With r2SCAN+rVV10, we obtain for MgSO3·5H2O (space group P1) an E_f of -1.32 eV/atom.

With r2SCAN meta-GGA, we obtain for TiMn4Co8Si3 (space group Pm-3m) a maximum atomic magnetic moment μ_max of 3.21 Bohr magnetons, a magnetization of 1.29 T, a modulus of the electron spin polarization P(EF) of 100 % and an energy of the lowest non-ferromagnetic order relative to the ferromagnetic state of 97 meV per magnetic atom.

With r2SCAN meta-GGA, we obtain for Ti6GaGe (space group Fm-3m) a ρ of 5.55 g/cm^3, a decomposition energy (negative if stable) of 52 meV per atom, a cohesive energy (E_coh) of 4.73 eV/atom and a DOS(EF) of 0.78 per eV per atom.

Calculations on Tl2InTaS5 (space group I4/mmm) with r2SCAN meta-GGA yield a volume of 29.4 Å³ per atom.

Calculations on monoclinic Cu2AsF (space group P21) with r2SCAN+rVV10 yield a ρ of 6.68 g/cm^3, a decomposition energy (negative if stable) of 52 meV per atom, a cohesive energy (E_coh) of 3.77 eV/atom and a DOS(EF) of 0.28 per eV per atom.

Calculations on triclinic rhodium molybdenum telluride RhMo2Te4 (space group P1) with HSE06+D3 yield a calculated band-gap energy of 0.28 eV.

With r2SCAN+rVV10, we obtain for monoclinic vanadium pentoxide (space group P21/c) a ρ of 3.89 g/cm^3, a decomposition energy (negative if stable) of 80 meV per atom and a cohesive energy (E_coh) of 5.84 eV/atom. Experimentally, V2O5 (Pmmn) has a density of 3.357 g/cm³. Experimentally, V2O5 (orthorhombic, Pmmn) has a cohesive energy of 3802 kJ/mol (atomization energy at 0 K).

Calculations on tetragonal Sc-Mn-Al compound ScMn2Al (space group I4/mmm) with r2SCAN meta-GGA yield a magnetic moment of 0.00 μB per atom.

With r2SCAN meta-GGA, we obtain for orthorhombic yttrium beryllium oxide Y2BeO4 (space group Fddd) a volume of 12.3 Å³ per atom. Experimentally, Y2BeO4 (Pnma) has a volume of 12.98 Å³/atom (diffraction).

With r2SCAN meta-GGA, we obtain for Fe6Al5Ge (space group P2/m) a magnetic moment of 0.00 μB per atom.

With r2SCAN meta-GGA, we obtain for the (102) face of chalcopyrite zinc germanium phosphide (space group I-42d) a surface energy per unit area of 0.93 J/m2.

Calculations on monoclinic Sr-Mo-Al compound Sr3Mo2Al3 (space group Pm) with r2SCAN meta-GGA yield a volume of 30.2 Å³ per atom.

Calculations on orthorhombic ruthenium phosphide Ru3P4 (space group Pmn21) with r2SCAN+rVV10 yield a ρ of 7.28 g/cm^3, a decomposition energy (negative if stable) of 49 meV per atom, a cohesive energy (E_coh) of 5.51 eV/atom and a DOS(EF) of 0.24 per eV per atom.

With r2SCAN meta-GGA, we obtain for orthorhombic lutetium iron silicide LuFe4Si2 (space group Pnnm) a G of 83 GPa and a tensile modulus of 207 GPa.

With DFT-LDA, we obtain for trigonal V-Mn-Al compound V2Mn3Al (space group P-3m1) a volume of 11.3 Å³ per atom.

With r2SCAN meta-GGA, we obtain for MnNiSi (space group Pnma) an E_f of -0.53 eV/atom.